{"formula": "Al2Ba3Si2", "sg": "Immm, no. 71", "case": "-3% biaxial strain parallel to (100)", "xc": "PET-OMAD-S (machine-learned potential)", "volume per atom [Å^3/atom]": 28.8, "expt.": "unstrained Al2Ba3Si2 (Immm): volume 29.86 Å³/atom (diffraction)"}
{"formula": "Cd3Mn3O8", "sg": "C2/m, no. 12", "case": "+0.75% uniaxial deformation along [010]", "xc": "PBEsol", "volume per atom [Å^3/atom]": 12.0}
{"formula": "VWO4", "sg": "Cmmm, no. 65", "case": "+1% biaxial strain parallel to (010)", "xc": "MACE-MPA-0 (machine-learned potential)", "remark": "doubtful: it relaxed to a cell whose proportions differ from the given one's by over 8%", "volume per atom [Å^3/atom]": 11.7}
{"formula": "MoSnS3Se", "sg": "P3m1, no. 156", "case": "under an applied pressure of 1.5 GPa", "xc": "r2SCAN+rVV10", "volume per atom [Å^3/atom]": 20.5}
{"formula": "HfCe3O8", "sg": "P4/mmm, no. 123", "xc": "MACE-MPA-0 (machine-learned potential)", "volume per atom [Å^3/atom]": 12.9}
{"formula": "ordered InTe0.5Se0.5", "sg": "R3m, no. 160", "xc": "PBE+D3(BJ)", "volume per atom [Å^3/atom]": 32.1}
{"formula": "ZnHgSeTe", "sg": "R3m, no. 160", "xc": "LDA", "volume per atom [Å^3/atom]": 27.2}
{"formula": "Ruddlesden-Popper ZrSr2O4", "case": "+2.4% biaxial strain parallel to (001)", "xc": "r2SCAN", "volume per atom [Å^3/atom]": 16.0}
{"formula": "Sn4S2SeTe", "sg": "Pm, no. 6", "xc": "rev-vdW-DF2", "volume per atom [Å^3/atom]": 27.6}
{"formula": "Pb5Ge7", "sg": "C2, no. 5", "xc": "PET-OMat-S (machine-learned potential)", "remark": "doubtful: it relaxed to a cell whose proportions differ from the given one's by over 8%", "volume per atom [Å^3/atom]": 26.7}
{"formula": "Hf2Zr3O10", "sg": "R-3m", "case": "at 2 GPa", "xc": "LDA", "volume per atom [Å^3/atom]": 10.5}
{"formula": "ordered Hf0.25Ti0.75O2", "sg": "P2/m, no. 10", "case": "-1.5% biaxial strain parallel to (100)", "xc": "SevenNet-0+D3(BJ) (machine-learned potential)", "volume per atom [Å^3/atom]": 10.9}